HSE06 predicts that the (001) surface of VS3 (P21/m) (ending in 2 S over V, from the bulk band edges) has an ionization energy of 5.86 eV.
r²SCAN+rVV10 predicts that Hf2VTe6 (C2/m) has a monolayer total magnetic moment of 1.74 μB per formula unit, a layer thickness between outermost atomic planes of 3.57 angstrom, a stacking period per layer in the parent crystal of 6.94 angstrom and a shortest distance between atoms in adjacent layers of 4.05 angstrom.
r2SCAN gives Cu2CoSiS4 (I-42m) a V/N of 17.6 Å3/atom. Measurements on Cu2CoSiS4 (I-42m) find a volume of 17.87 Å³/atom (diffraction).
r2SCAN predicts that the (100) surface of orthorhombic bismuth oxysulfide (Bi₂O₂S) (Pnnm) (O termination above Bi and S) has a position of filled surface states above the valence band edge of 0.16 eV and a mean tensile surface stress (τ11 + τ22)/2 of 0.8 N/m.
HSE06 predicts that an O vacancy (V_O) in tetragonal SrTe₃O₈ (P4₂/m) (site 8k at 0.19 0.59 0.19) has a transition level (+2/0) above Ev of 1.48 eV and a transition level (+2/0) below Ec of 2.24 eV.
r²SCAN with HSE06 band edges predicts that interstitial As in chalcopyrite MgSiAs2 (I-42d) has a double donor level (+2/+1) above Ev of 0.20 eV, a double donor level (+2/+1) below Ec of 1.60 eV, a donor level (+1/0) above Ev of 0.78 eV, a donor ionization energy (+1/0) of 1.03 eV, an acceptor ionization energy (0/-1) of 0.97 eV and an acceptor level (0/-1) below Ec of 0.83 eV.
r²SCAN with HSE06 band edges predicts that a Mg vacancy (V_Mg) in tetragonal ordered Mg₀.₅Cd₀.₂₅Zn₀.₂₅S (I4̄2m) has a FWHM at 300 K of the luminescence from electron capture by a centre of charge -1 of 0.44 eV.
HSE06 predicts that the N-Ta pair (N_O–Ta_Zr) in monoclinic zirconium dioxide (P2₁/c) has a metastable double donor level (+2/+1) above Ev of 1.68 eV, a metastable double donor level (+2/+1) below Ec of 3.52 eV, a metastable donor level (+1/0) above Ev of 1.29 eV and a metastable donor ionization energy (+1/0) of 3.92 eV.